1. orthorhombic rubidium phosphide (Rb2P3) [Fmmm, no. 69]: r2SCAN length of lattice vector a 9.026 Å, unit-cell edge length b 9.679 Å, cell parameter along the c axis 14.72 Å [experiment: a = 9.01, b = 9.641, c = 14.629 Å (diffraction, on the paper's own axes)]
2. cubic rubidium manganese iodide (Rb2MnI6) [Fm-3m, no. 225], neutral I vacancy (VI), 36-site supercell: r2SCAN computed width of the largest electronic gap close to E_F 0.866 eV, computed gap between the highest occupied and lowest unoccupied levels 0.000 eV
3. Au2CuZn4 [R-3m], (0001) surface, 13.6 Å film: HSEsol computed band gap 0.00 eV
4. Ti [P6/mmm], (10-11) surface, 15.9 Å film: r2SCAN surface energy γ 2.21 J/m^2 [experiment: Ti (P63/mmc): mean surface energy = 1.7 J/m²]
5. zinc-blende lithium bromide: r²SCAN+rVV10 computed width of the largest electronic gap close to E_F 5.614 eV, computed gap between the highest occupied and lowest unoccupied levels 5.614 eV [experiment: LiBr (rock salt, Fm-3m): band gap = 7.6 eV (mostly low-temperature values)]
6. hexagonal La-Ni-Al compound LaNi2Al3 [P6/mmm, no. 191]: PBEsol D(E) averaged from about 0.4 eV below to about 0.4 eV above E_F 0.642 states/eV per atom
7. monoclinic Fe-Pt-Ni compound Fe3PtNi8 [P2/m, no. 10], neutral Ni vacancy (VNi) (site 1 of 5), 24 atoms per supercell, pure elements as reference: PET-OMat-S (machine-learned potential) E_form 1.79 eV
8. tetragonal titanium vanadium carbide (TiVC) [I-4m2, no. 119]: LDA D(E) averaged from about 0.4 eV below to about 0.4 eV above E_F 0.639 states/eV per atom
9. monoclinic palladium tin sulfide (PdSnS4) [P2/m, no. 10], 2D form, 2 ML: HSE06+D3 computed band gap 1.67 eV
10. monoclinic Cr-Co compound CrCo5 (100) surface [C2/m, no. 12], 3.7 Å thick layer: MACE-MPA-0 (machine-learned potential) surface energy γ 2.57 J/m^2
11. monoclinic tantalum palladium sulfide (Ta2PdS6) [C2/m, no. 12], Cl-on-S substitution (ClS) (site 2 of 3), 1/18 substitution: optB88-vdW (remark: doubtful: it includes the strain energy of another functional's geometry) substitution energy E_sub 0.02 eV
12. CsSrF3 [Pm-3m], S substituting for F, 1 in 21: r²SCAN+D4 net spin magnetization integrated over the cell 1 μB, largest on-site spin moment 0.789 μB